DFT-r2SCAN gives Ni2CuSi (space group Fm-3m) a crystal density of 8.09 g cm⁻³, an energy above the lowest-energy combination of other phases of 65 meV atom⁻¹, an energy of cohesion of 4.80 eV per atom and a DOS at the Fermi level of 0.49 per eV per atom.

DFT-PBEsol gives monoclinic Ti2Sc3K4S10 (space group No. 12) (remark: the magnetic order is undecided) a magnetic moment of 0.05 μ_B/atom.

DFT-HSE06 predicts that double perovskite CuSr2TeO6 has a calculated direct band gap of 3.67 eV.

DFT-r2SCAN predicts that tetragonal Ba2LiRbSCl4 (space group No. 140) has a crystal density of 3.44 g cm⁻³ and an energy of cohesion of 4.04 eV per atom.

When Li2Si2O5 (Ccc2) is measured, the volume is 11.23 Å³/atom (293 K, diffraction). PBEsol, at 300 K with vibrations gives Li2Si2O5 (space group P2/c) a mean atomic volume at T = 300 K from the PBEsol functional with lattice vibrations of 11.89 Å³/atom.

DFT-r2SCAN gives Y2AuZn2Sn (space group P3m1) an atomic volume of 22.0 Å³/atom.

DD-r2SCANH predicts that orthorhombic Sc2Mg3Si3O12 (space group No. 62) has a calculated VBM–CBM gap of 8.58 eV.

r2SCAN+rVV10 predicts that orthorhombic ZnPbOF2 (space group No. 63) has a crystal density of 7.93 g cm⁻³, an energy above the lowest-energy combination of other phases of 95 meV atom⁻¹ and an energy of cohesion of 4.01 eV per atom.